We ran DFT (r2SCAN) on $\mathrm{As_{O}}$ in cubic antiperovskite Ca$_{3}$GeO (Pm$\bar{3}$m) (1 in 7) and found that its theoretical gap between filled and empty levels is 0.000 eV and its theoretical widest gap near the Fermi level is 0.214 eV. In experiments on Ca3GeO (Imma), the optical gap is 0.8 eV (from a Tauc plot for a direct gap, at room temperature, by diffuse reflectance, on a pressed powder).
When Ge2SnSiO8 (P-1) is calculated with DFT (r2SCAN), the volume is 9.6 Å³ per atom.